Calculated properties

crystal  space group  case  observed  functional  remark  result
MgCr2O4  Fd-3m  -0.8% uniaxial strain along [111]  -  PET-OMat-S (machine-learned potential)  not the ground state  energy relative to the unstrained cell 0.524 meV/atom; uniaxial stress, positive in tension -1.960 GPa
Pb2Pd  I4/mcm  (001)-plane biaxial strain: +0.5%  unstrained Pb2Pd (I4/mcm): volume = 22.95 Å³/atom (diffraction)  DFT (PBE)  -  volume 24.8 Å³/atom
MoSi2-type CuHf2  -  -  -  optB86b-vdW  -  calculated band gap 0.00 eV
antifluorite Li2Te  Fm-3m  at 1 GPa  -  PW91  -  calculated smallest direct gap 3.308 eV
Sc2BiTiO6  R3  -  -  revPBE  doubtful: the gap is so narrow that the bands may be crossed or inverted  calculated band gap 0.06 eV
InSc2N3  P-3m1  uniaxial strain ∥ [0001]: -1%  -  DFT-LDA  doubtful  hole mass (harmonic mean over directions) 0.388 m_e
Sn3Si5  P-43m  on the lattice of Si5Ge3  -  DFT (PBEsol)  -  lowest optical phonon at the zone centre (negative if imaginary) -48.34 cm⁻¹
GeSiO4  P2  uniaxial strain ∥ [001]: -0.5%  -  HSE06@PBE  -  calculated smallest direct gap 6.425 eV